Simulation summary

Calculations on Pb6Hg2S3Se5 in Pm with DFT (r2SCAN) yield an atomic volume of 28.5 Å^3/atom.
With DFT-PBE, we obtain for tetragonal ordered Sc0.6In0.4N in No. 139 ((001) in-plane biaxial strain of +0.5%) an atomic volume of 12.2 Å^3/atom.
Calculations on hexagonal niobium monophosphide (NbP) in No. 187 with DFT-PBE yield an atomic volume of 16.1 Å^3/atom.
Calculations on hexagonal ordered GaTe0.5Se0.5 in No. 187 with PBEsol+D3(BJ) yield an atomic volume of 25.7 Å^3/atom.
With PET-OMAD-S (machine-learned potential), we obtain for monoclinic AgHgSbS3 in No. 9 an atomic volume of 22.5 Å^3/atom.
Calculations on Ge3C in P-6m2 with PET-OMat-S (machine-learned potential) yield an atomic volume of 18.1 Å^3/atom.
Calculations on monoclinic WMo5 in No. 10 with MACE-MPA-0 (machine-learned potential) yield an atomic volume of 15.7 Å^3/atom.
With PET-OMat-S (machine-learned potential), we obtain for Pt6GeSi2 in P-6 (-1.5% biaxial strain in the (0001) plane) an atomic volume of 15.1 Å^3/atom.
With DFT-PBE, we obtain for cubic ordered Sn0.125Si0.375Ge0.5 in No. 215 ((001) in-plane biaxial strain of -1%) an atomic volume of 23.6 Å^3/atom.
Calculations on trigonal Cd2ZnTe3 in No. 156 (P3m1 atomic arrangement with 33% mixed pairs) with bond-order (force field) yield an atomic volume of 31.8 Å^3/atom.
Calculations on delafossite copper indium oxide in No. 166 (uniaxial [0001] strain of -2%) with DFT-PBE yield an atomic volume of 14.2 Å^3/atom. When unstrained CuInO2 (R-3m) is measured, the volume is 13.60 Å³/atom (diffraction).
Calculations on trigonal Mg4GeSiO8 in No. 156 (uniaxial [0001] strain of -1.6%) with rigid-ion Morse (force field) yield an atomic volume of 11.0 Å^3/atom.